DFT results

orthorhombic PVO₄ in Cmmm, -1.2% biaxial strain in the (001) plane by DFT (r2SCAN) -> maximum site-projected spin moment 1.312 μB [experiment: unstrained PVO4 (Cmcm): ordered moment 0.8 μB (for V, 2 K, neutron powder diffraction)]
orthorhombic Ga₂AlAs₃ in Imm2, +1.6% uniaxial strain along [010] by LDA (VWN) -> average electron effective mass 0.03 m_0